DFT results

- MgSiN2 (P3m1), In substituting for Mg, 1 in 9: PBEsol computed largest energy gap near the Fermi level 1.334 eV, computed E_gap (HOMO-LUMO) 0.000 eV; vs experiment: undoped MgSiN2 (Pna21): band gap = 5.6 eV (X-ray emission and absorption)
- ordered Hf₀.₇₅Zr₀.₂₅O₂ (No. 38): PBE0@PBE computed largest energy gap near the Fermi level 7.101 eV, computed E_gap (HOMO-LUMO) 7.101 eV
- GeSc2Te4 (I-4m2), Ga substituting for Ge, 1 in 5: r²SCAN computed largest energy gap near the Fermi level 0.465 eV, computed E_gap (HOMO-LUMO) 0.000 eV
- caesium lithium sulphate (CsLiSO₄) (No. 173), substitutional barium on the cesium site, 1 in 4: HSE06@PBE computed largest energy gap near the Fermi level 4.886 eV, computed E_gap (HOMO-LUMO) 0.758 eV, total magnetization of the cell 1 Bohr magnetons, maximum spin magnetic moment on a single atom 0.075 Bohr magnetons
- potassium palladium(II) chloride (K₂PdCl₄) (No. 123), neutral chlorine vacancy, 28-atom cell: WC computed largest energy gap near the Fermi level 2.267 eV, computed E_gap (HOMO-LUMO) 0.438 eV; vs experiment: undoped K2PdCl4 (P4/mmm): optical gap = 1.83 eV (single crystal, 8 K, optical absorption)
- ordered Si₀.₅Ge₀.₅ (No. 156), substitutional carbon on the germanium site (next to 3 Ge and 1 Si), 1 in 27: PBE0 computed largest energy gap near the Fermi level 1.874 eV, computed E_gap (HOMO-LUMO) 1.874 eV; vs experiment: Si0.5Ge0.5 (alloy, amorphous): optical gap = 1.45 eV (film, hydrogenated a-Si,Ge:H, about 50 at.% Ge, glow discharge, Tauc plot)
- HfSSe, neutral selenium vacancy in a sheet, 36-atom cell: PBEsol computed largest energy gap near the Fermi level 0.883 eV, computed E_gap (HOMO-LUMO) 0.000 eV
- Ge4SnSiN8 (P1), neutral Si-on-Ge antisite (site 3 of 4), 28-atom cell: HSE06@PBE computed largest energy gap near the Fermi level 2.745 eV, computed E_gap (HOMO-LUMO) 2.745 eV
- polar orthorhombic hafnium dioxide (No. 29), neutral hafnium vacancy, 24-atom cell: PBEsol computed largest energy gap near the Fermi level 4.030 eV, computed E_gap (HOMO-LUMO) 0.000 eV; vs experiment: undoped HfO2 (amorphous): band gap = 5.7 eV (electron energy loss spectroscopy)
- stannite Cu₂HgGeS₄, substitutional zinc on the mercury site, 1 in 4: r2SCAN0 computed largest energy gap near the Fermi level 2.154 eV, computed E_gap (HOMO-LUMO) 2.154 eV; vs experiment: undoped Cu2HgGeS4 (high-temperature orthorhombic, Pmn21): band gap = 1.6 eV
- C (Fd-3m), B substituting for C, 1 in 54: PBE+D3 computed largest energy gap near the Fermi level 3.893 eV, computed E_gap (HOMO-LUMO) 0.000 eV; vs experiment: undoped C (diamond, Fd-3m): band gap = 5.4 eV (298 K)
- Sn4S7Se (Pm), neutral S vacancy (site 7 of 7), 24-atom cell: HSE06@PBE computed largest energy gap near the Fermi level 1.010 eV, computed E_gap (HOMO-LUMO) 1.010 eV
- ordered Ga₀.₂₅Al₀.₇₅N (No. 215), substitutional oxygen on the nitrogen site, 1 in 16: PBEsol computed largest energy gap near the Fermi level 2.909 eV, computed E_gap (HOMO-LUMO) 0.000 eV; vs experiment: Ga0.25Al0.75N (alloy, wurtzite, P63mc): band gap = 5.25 eV (film, 300 K, deep-UV photoluminescence)
- InGa₂AlP₄ (No. 38), neutral indium-on-aluminum antisite, 32-atom cell: HSE06 computed largest energy gap near the Fermi level 2.014 eV, computed E_gap (HOMO-LUMO) 2.014 eV
- Zn₃SSeTe (No. 156): HSE06@PBE computed largest energy gap near the Fermi level 1.093 eV, computed E_gap (HOMO-LUMO) 1.093 eV
- GeSi₆ (No. 8), substitutional arsenic on the germanium site (site 2 of 2), 1 in 6: PBEsol (remark: doubtful: it relaxed to a cell whose proportions differ from the given one's by over 8%) computed largest energy gap near the Fermi level 0.315 eV, computed E_gap (HOMO-LUMO) 0.000 eV